{"compound": "Cd3MgZn2O6", "space_group": "P31m", "method": "MACE-MPA-0 (machine-learned potential)", "lowest optical phonon at the zone centre (negative if imaginary) [cm⁻¹]": 71.77}
{"compound": "CdZnSSe", "space_group": "P3m1", "method": "PET-OMAD-S (machine-learned potential)", "lowest optical phonon at the zone centre (negative if imaginary) [cm⁻¹]": 46.16}
{"compound": "BaAg2O2", "space_group": "P-3m1, trigonal", "method": "PBE", "lowest optical phonon at the zone centre (negative if imaginary) [cm⁻¹]": 51.74}
{"compound": "ordered Ge0.75Si0.25", "space_group": "P-4m2, tetragonal", "method": "r2SCAN", "lowest optical phonon at the zone centre (negative if imaginary) [cm⁻¹]": 95.27}
{"compound": "ZrCrN2", "space_group": "P-6m2", "method": "MACE-MPA-0 (machine-learned potential)", "lowest optical phonon at the zone centre (negative if imaginary) [cm⁻¹]": 169.5}
{"compound": "α-cristobalite SiO2", "space_group": "P41212", "expt.": "electronic permittivity 2.21 (in the basal plane)", "method": "PBEsol", "lowest optical phonon at the zone centre (negative if imaginary) [cm⁻¹]": 45.24, "mean electronic relative permittivity": 2.254}
{"compound": "MoSSe", "space_group": "P-6m2", "system": "+6.75% shear strain between [11-20] and [1-100]", "method": "r2SCAN+rVV10", "lowest optical phonon at the zone centre (negative if imaginary) [cm⁻¹]": 26.17}
{"compound": "2H-WSSe", "system": "-1% (0001) biaxial strain", "method": "rev-vdW-DF2", "lowest optical phonon at the zone centre (negative if imaginary) [cm⁻¹]": 25.20}
{"compound": "InGaNAs", "space_group": "P3m1", "method": "MACE-MPA-0 (machine-learned potential)", "lowest optical phonon at the zone centre (negative if imaginary) [cm⁻¹]": 69.97}
{"compound": "CuAu-type In0.5Ga0.5As", "method": "PBE", "lowest optical phonon at the zone centre (negative if imaginary) [cm⁻¹]": 59.50}
{"compound": "TiMoS4", "space_group": "P-6m2, hexagonal", "method": "PBE+D3(BJ)", "lowest optical phonon at the zone centre (negative if imaginary) [cm⁻¹]": 34.00}
{"compound": "PdNiSn2", "space_group": "Pmc21, orthorhombic", "method": "PBE", "lowest optical phonon at the zone centre (negative if imaginary) [cm⁻¹]": 65.65}
{"compound": "Na3NbSe4", "space_group": "I-43m, cubic", "method": "PBE", "lowest optical phonon at the zone centre (negative if imaginary) [cm⁻¹]": 59.07, "birefringence (extraordinary less ordinary index)": 0.000}
{"compound": "BaSrGa4", "space_group": "Pmmm", "system": "on the lattice of BaCaGa4", "method": "MACE-MPA-0 (machine-learned potential)", "lowest optical phonon at the zone centre (negative if imaginary) [cm⁻¹]": 78.38}
{"compound": "Y3Sc2InN6", "space_group": "Cm", "method": "SevenNet-0 (machine-learned potential)", "lowest optical phonon at the zone centre (negative if imaginary) [cm⁻¹]": 112.0}
{"compound": "RuCo2Si6", "space_group": "Immm, orthorhombic", "method": "PET-OMat-S (machine-learned potential)", "lowest optical phonon at the zone centre (negative if imaginary) [cm⁻¹]": 90.04}